BaHfP2O8 [P-3m1], +1.5% biaxial strain in the (0001) plane, other dimensions held by DFT-PBEsol → theoretical minimum vertical band gap 4.420 eV
RaMgSbH [P3m1] by DD-r²SCANH → theoretical minimum vertical band gap 3.057 eV
AuK4Cl3 [Pm-3m] by PBEsol0 → theoretical minimum vertical band gap 5.347 eV
SbSBr [C2/m], under 2 GPa pressure by DFT (LDA) → theoretical minimum vertical band gap 1.276 eV [observed: SbSBr (SbSI type, Pnma) at ambient pressure: band gap = 2.22 eV]
RhLiRb2F6 [Fm-3m] by DFT-r2SCAN → theoretical minimum vertical band gap 2.507 eV
La3Tl3S3TeSe2 [Cm], +5.4% shear strain between [100] and [010] by DFT-HSE06 → theoretical minimum vertical band gap 2.517 eV, E_strain 6.678 meV/atom, τ_shear 1.233 GPa
Ti2Si3C5 [R3m] by MS2 → theoretical minimum vertical band gap 1.527 eV
CdAt2 [R-3m], at 2 GPa by rMS-RPBEl → theoretical minimum vertical band gap 1.565 eV
Ca3AsIBr2 [P4/mmm] by DFT-HSE06 → theoretical minimum vertical band gap 2.262 eV
Al2Se3 [Cc], biaxial ε_∥ = +1%, (001) plane by HISS → theoretical minimum vertical band gap 3.454 eV, E_strain 0.943 meV/atom, average of the two in-plane principal stresses (tension taken as positive) 0.586 GPa [observed: unstrained Al2Se3 (α, monoclinic, Cc): band gap = 3.1 eV]
InBN2 [P-4m2] by MS2 → theoretical minimum vertical band gap 0.861 eV
CdCaBaTe3 [Cmcm] by r²SCAN0 → theoretical minimum vertical band gap 3.310 eV
chalcopyrite CdSiSb2 by TM → theoretical minimum vertical band gap 0.436 eV
Ta2O5 [Cmmm] by WC → theoretical minimum vertical band gap 2.798 eV [observed: Ta2O5 (Amm2): band gap = 4.0 eV (powder, diffuse reflectance)]
ZrMgN2 [I4_1/amd], biaxial ε_∥ = -1%, (001) plane by revM11 → theoretical minimum vertical band gap 6.711 eV
kesterite SnAg2CdS4 by DD-RSH-CAM+SOC → theoretical minimum vertical band gap 1.821 eV
Li2GeSSe2 [Cmc2_1] by DFT-r2SCAN → theoretical minimum vertical band gap 2.309 eV
GeSi4 [I-4m2], under 0.5 GPa pressure by GFN1-xTB (tight binding) → theoretical minimum vertical band gap 0.408 eV
wurtzite AlN [P63mc], -3.6% biaxial strain in the (10-10) plane, other dimensions held by DFT-r2SCAN → theoretical minimum vertical band gap 5.486 eV [observed: unstrained AlN (wurtzite, P63mc): band gap = 6.28 eV (300 K)]
Li2K2SeTe [P4mm], uniaxial [110] strain of -2.4% by DFT-HSE06 → theoretical minimum vertical band gap 3.220 eV, E_strain 2.099 meV/atom, uniaxial stress (tension positive) -1.048 GPa
InB4NAs4 [R3m] by r²SCANh → theoretical minimum vertical band gap 0.971 eV
Pb3S2Te [P-3m1] by DFT-r2SCAN → theoretical minimum vertical band gap 0.847 eV
SnSi5 [Imm2] by AK13 → theoretical minimum vertical band gap 1.447 eV
Ga2Ru [Fddd] by CAM-B3LYP → theoretical minimum vertical band gap 3.612 eV
Al5InSb6 [R3] by DFT-HSE06 → theoretical minimum vertical band gap 1.455 eV
TlPbCsCl6 [P312], biaxial ε_∥ = +1%, (11-20) plane by DFT-HSE06 → theoretical minimum vertical band gap 3.148 eV
PtLaSbO6 [P312], +1.6% biaxial strain in (0001), no Poisson relaxation by HSE12 → theoretical minimum vertical band gap 4.617 eV
NaAsH2 [Cm] by PBE0 → theoretical minimum vertical band gap 2.961 eV
Ca3BaTe4 [Cmmm] by r²SCAN+rVV10 → theoretical minimum vertical band gap 1.829 eV
Sb4Se4TeS [P2/m], biaxial ε_∥ = -1.5%, (001) plane by HSE06+D3(BJ) → theoretical minimum vertical band gap 0.148 eV, E_strain 3.730 meV/atom, average of the two in-plane principal stresses (tension taken as positive) -1.586 GPa
SnLiKS2 [C2/m] by DFT-HSE06 → theoretical minimum vertical band gap 2.408 eV
SrLa2TiO6 [C2/m] by B3PW91 → theoretical minimum vertical band gap 5.132 eV